DFT results

When CoPd (phase not stated) is measured, the saturation moment per atom is 1.16 μB. CoPd (#129) was studied in DFT-HSE06, where its net moment equals 1.13 μB per atom.
Mn2Ag2AsS6 (#12) ((100)-layered antiferromagnetic order) was studied in OFR2, where its net moment equals 0.00 μB per atom.
Within DFT-PBEsol, MoFe7 (#187) (remark: doubtful) is found to have a net moment of 0.11 μB per atom.
Co6PdPt3Ni4 (#1) was studied in DFT-r2SCAN, where its net moment equals 1.15 μB per atom.
URh2Si2 (Fmmm) (+2.25% biaxial strain in the (110) plane, other dimensions held) was studied in PBEsol+SOC, where its net moment equals 0.00 μB per atom.
HfCrPt6 (#123) was studied in WC, where its net moment equals 0.36 μB per atom.
RuPt4NiAl4 (#38) was studied in HSE12s, where its net moment equals 0.14 μB per atom.
Fe3PtSb12 (R-3) was studied in DFT-PBE, where its net moment equals 0.12 μB per atom.
Within mBEEF, HfTa2Fe3 (P4/mmm) is found to have a net moment of 0.38 μB per atom.
CuZn2P2O8 (#2) (-2.4% biaxial strain parallel to (100)) was studied in DFT-r2SCAN, where its net moment equals 0.08 μB per atom.
Sr2FeCuO4 (#12) (at p = 3 GPa) was studied in r²SCAN+rVV10, where its net moment equals 0.00 μB per atom.
Within AK13, Cu2CoCrO4 (#164) (collinear up-up-down state) is found to have a net moment of 0.12 μB per atom.
FeTe (Fm-3m) (on the lattice of GaTe) was studied in DFT-r2SCAN, where its net moment equals 1.95 μB per atom.
Within DFT (LDA), Ti2CoAl3 (#65) is found to have a net moment of 0.00 μB per atom.
Within DFT-r2SCAN, TaCo6Ti5 (Cmmm) is found to have a net moment of 0.54 μB per atom.
Within WC, LaGd2SnO (#123) (remark: not the ground state) is found to have a net moment of 2.85 μB per atom.
In the lab, unstrained NiPt (disordered, Fm-3m) shows a saturation moment per atom of 0.25 μB (disordered, vibrating sample magnetometer). L10 NiPt (P4/mmm) (+1.5% shear strain between [001] and [100]) was studied in DFT (LDA), where its net moment equals 0.36 μB per atom.
Mn3WO6 (R-3) (-1.5% uniaxial strain along [11-20]) was studied in DFT-HSE06 (remark: not the ground state), where its net moment equals 1.50 μB per atom.
MnFe5Al4 (P4/mmm) was studied in DFT (LDA), where its net moment equals 0.32 μB per atom.
Within DFT (LDA), ordered VS1.25Se0.5Te0.25 (#156) is found to have a net moment of 0.23 μB per atom.
Within r²SCAN+rVV10, ordered VSnS3.5Se0.5 (#156) (in the Nb2Sn2S7Se lattice) is found to have a net moment of 0.17 μB per atom.
IrMn (P4/mmm) (+1.5% biaxial strain in the (001) plane) was studied in HISS, where its net moment equals 0.19 μB per atom.
Within v2-sregTM, Fe4PtPd3 (#12) is found to have a net moment of 1.65 μB per atom.
Within DFT-PBEsol, Fe2CoB2 (#71) is found to have a net moment of 0.76 μB per atom.
CaVI4 (#10) was studied in r²SCAN+rVV10, where its net moment equals 0.50 μB per atom.
L12 Fe3Ga (ε_[111] = -0.75%, uniaxial) was studied in DFT-r2SCAN, where its net moment equals 1.82 μB per atom.
Co5Ge (#164) (at p = 10 GPa) was studied in DFT-PBEsol, where its net moment equals 1.09 μB per atom.
Ti3Se4 (C2/m) (+1.2% shear strain between [010] and [001]) was studied in r²SCAN-L (remark: doubtful), where its net moment equals 0.03 μB per atom.
In the lab, unstrained NiFe (alloy, Fm-3m) shows a saturation moment per atom of 1.64 μB (magnetic induction). tetrataenite (NiFe) (applied [001]–[100] shear of +3.38%) was studied in DFT-HSE06, where its net moment equals 1.80 μB per atom.
Within rVV10, NbMo3Se5Te3 (P3m1) is found to have a net moment of 0.05 μB per atom.
Within OFR2, PbMoF6 (#225) is found to have a net moment of 0.25 μB per atom.
CrSeBr (C2/m) (spins up-up-down) was studied in DFT (LDA), where its net moment equals 0.33 μB per atom.